Calculated properties

With PBEsol, we obtain for MgCoO2 (space group Pmn21) (+2% biaxial strain in the (010) plane) a unit cell dimension a of 3.294 Å, a b-axis lattice constant of 5.472 Å, a c-axis lattice parameter of 5.210 Å, a ρ of 4.075 g/cm^3, a mean nearest-neighbour distance of 1.962 Å and a minimum distance from O to its nearest neighbors of 1.957 Å. Experiment gives LaPt2Si2 (P4/nmm) a = 4.291, c = 9.836 Å (polycrystal, 295 K, powder X-ray diffraction). Calculations on LaPt2Si2 (space group P4/nmm) with PBEsol yield a unit cell dimension a of 4.266 Å, a c-axis lattice parameter of 9.832 Å, a ρ of 10.86 g/cm^3 and a mean nearest-neighbour distance of 2.605 Å. With rVV10, we obtain for trigonal GeS7Sb3Sc (space group P3m1) (-3% [0001] uniaxial strain) a unit cell dimension a of 3.930 Å, a c-axis lattice parameter of 20.91 Å, a ρ of 4.199 g/cm^3, a mean nearest-neighbour distance of 2.682 Å, a minimum distance from S to its nearest neighbors of 2.536 Å and a largest S–ligand distance in the first coordination shell of 2.973 Å. With PBEsol, we obtain for trigonal N2SiZn (space group P3m1) (+1.6% [1-100] uniaxial strain) a unit cell dimension a of 3.076 Å, a c-axis lattice parameter of 5.197 Å, a ρ of 4.787 g/cm^3, a mean nearest-neighbour distance of 1.782 Å, a minimum distance from Zn to its nearest neighbors of 1.938 Å and a largest Zn–ligand distance in the first coordination shell of 2.085 Å. Calculations on InTiCN (space group P4/mmm) with PBE yield a unit cell dimension a of 3.162 Å, a c-axis lattice parameter of 4.767 Å, a ρ of 6.574 g/cm^3 and a mean nearest-neighbour distance of 2.236 Å. Calculations on orthorhombic ordered RbCl0.6Br0.4 (space group Immm) with PBEsol yield a unit cell dimension a of 4.694 Å, a b-axis lattice constant of 6.670 Å, a c-axis lattice parameter of 23.56 Å, a ρ of 3.122 g/cm^3, a mean nearest-neighbour distance of 3.286 Å and a minimum distance from Rb to its nearest neighbors of 3.261 Å. In the lab, unstrained AlN (2H, P63mc) shows a density of 3.26 g/cm³. In the lab, unstrained AlN (wurtzite, P63mc) shows a = 3.11, c = 4.98 Å (300 K). With PBEsol, we obtain for AlN (+1.6% [11-20] uniaxial strain) a unit cell dimension a of 3.115 Å, a c-axis lattice parameter of 4.966 Å, a ρ of 3.229 g/cm^3, a mean nearest-neighbour distance of 1.894 Å, a minimum distance from N to its nearest neighbors of 1.894 Å and a largest N–ligand distance in the first coordination shell of 1.905 Å. With PBE+U, we obtain for hexagonal InMn5O7 (space group P63/mmc) a unit cell dimension a of 3.481 Å and a c-axis lattice parameter of 33.34 Å. In the lab, Na2GeO3 (Cmc21) shows a = 10.845, b = 6.224, c = 4.918 Å (diffraction, on the paper's own axes). In the lab, unstrained Na2GeO3 (orthorhombic, Cmc21) shows a density of 3.31 g/cm³. With r²SCAN, we obtain for Na2GeO3 (space group Cmc21) (+1.5% biaxial strain in the (001) plane) a unit cell dimension a of 11.02 Å, a b-axis lattice constant of 6.301 Å, a c-axis lattice parameter of 4.831 Å, a ρ of 3.300 g/cm^3, a mean nearest-neighbour distance of 1.942 Å and a minimum distance from Ge to its nearest neighbors of 1.730 Å. Calculations on 1T-SSeSn (under 1 GPa) with PBE+D3(BJ) yield a unit cell dimension a of 3.740 Å, a c-axis lattice parameter of 5.772 Å, a ρ of 5.457 g/cm^3, a mean nearest-neighbour distance of 2.636 Å, a minimum distance from Sn to its nearest neighbors of 2.608 Å and a largest Sn–ligand distance in the first coordination shell of 2.693 Å. Calculations on InBNP (space group P3m1) (at 12 GPa) with PBEsol yield a unit cell dimension a of 3.245 Å, a c-axis lattice parameter of 5.574 Å, a ρ of 5.574 g/cm^3, a mean nearest-neighbour distance of 1.781 Å, a minimum distance from N to its nearest neighbors of 1.516 Å and a largest N–ligand distance in the first coordination shell of 1.516 Å. Calculations on tetragonal O6Pb2SnTi (space group P4mm) with PBEsol yield a unit cell dimension a of 5.614 Å, a c-axis lattice parameter of 4.176 Å, a ρ of 8.540 g/cm^3, a mean nearest-neighbour distance of 2.047 Å, a minimum distance from Ti to its nearest neighbors of 1.754 Å and a largest Ti–ligand distance in the first coordination shell of 1.964 Å. With PBEsol, we obtain for monoclinic CuNi2O3 (space group C2/m) (-1.6% [001] uniaxial strain) a unit cell dimension a of 5.120 Å, a b-axis lattice constant of 8.841 Å, a c-axis lattice parameter of 5.013 Å, a ρ of 7.150 g/cm^3, a mean nearest-neighbour distance of 1.994 Å and a minimum distance from Ni to its nearest neighbors of 1.982 Å. With LDA, we obtain for hexagonal Ag3As4Eu4In (space group P-6m2) (under 1.5 GPa) a unit cell dimension a of 4.455 Å, a c-axis lattice parameter of 15.05 Å, a ρ of 8.640 g/cm^3, a mean nearest-neighbour distance of 2.758 Å, a minimum distance from As to its nearest neighbors of 2.572 Å and a largest As–ligand distance in the first coordination shell of 2.575 Å. Calculations on Gd3Ni7P4 (space group C2/m) with PBE+U yield a unit cell dimension a of 14.68 Å, a b-axis lattice constant of 3.826 Å, a c-axis lattice parameter of 8.968 Å and a conventional-cell β of 126.7 °. Calculations on monoclinic ordered In0.875Ga0.125Te0.5Se0.5 (space group Pm) (-2% [100] uniaxial strain) with r2SCAN+D3(BJ) yield a unit cell dimension a of 7.023 Å, a b-axis lattice constant of 4.167 Å, a c-axis lattice parameter of 17.43 Å, a ρ of 5.534 g/cm^3, a mean nearest-neighbour distance of 2.675 Å and a minimum distance from Ga to its nearest neighbors of 2.489 Å.